How well do first-principles methods describe Rb2SbCl6 (Fm-3m)?

### Volume
| source | value | notes |
|---|---|---|
| PET-OMat-S (machine-learned potential) | 31.98 Å³/atom | calculated |
| PBEsol | 28.44 Å³/atom | calculated |
| PET-OMAD-S (machine-learned potential) | 28.76 Å³/atom | calculated |
| r2SCAN+rVV10 | 28.19 Å³/atom | calculated |
| r2SCAN | 29.57 Å³/atom | calculated |
| expt. | 28.96 Å³/atom | 293 K, diffraction |

### Lattice constant a
| source | value | notes |
|---|---|---|
| r2SCAN | 10.21 Å | calculated |
| PBEsol | 10.08 Å | calculated |
| expt. | 10.18 Å | K2PtCl6 type |
| expt. | 10.14 Å | 293 K, diffraction |